At the DFT (PBEsol) level, In4BP5 (space group I-4m2) shows an elastic-constant Debye temperature TD of 320.8 K.
At the MACE-MPA-0+D3(BJ) (machine-learned potential) level, downeyite (O₂Se) (-3% (001) biaxial strain) shows an average volume per atom of 14.0 Å3/atom. Experimentally, unstrained O2Se (P42/mbc) has a volume of 14.65 Å³/atom (173 K, diffraction).